DFT results

Au$_{2}$GeS$_{3}$TeZn [Cm] by r2SCAN+SOC → atomic volume 23.5 Å³/atom
AgAuCs$_{2}$K$_{2}$Sb$_{2}$ [P$\bar{1}$] by GGA-PBEsol → atomic volume 36.2 Å³/atom
AgCu$_{3}$In [Cm] by r2SCAN+D4 → atomic volume 14.4 Å³/atom
PtSSe [C2/m] by vdW-DF-cx → atomic volume 21.1 Å³/atom
Pd$_{5}$Pt$_{3}$ [R$\bar{3}$m] by HSE → atomic volume 14.9 Å³/atom
wurtzite OZn [P6$_{3}$mc], biaxially strained by +2.4% in the (10$\bar{1}$0) plane by HSE → atomic volume 12.2 Å³/atom [expt.: unstrained OZn (P63mc): volume 11.90 Å³/atom (293 K, diffraction)]
ordered Hg$_{0.25}$Cd$_{0.75}$Se$_{0.25}$Te$_{0.75}$ [R3m] by HSE → atomic volume 33.8 Å³/atom
B$_{5}$InP$_{6}$ [R3] by SCAN → atomic volume 13.5 Å³/atom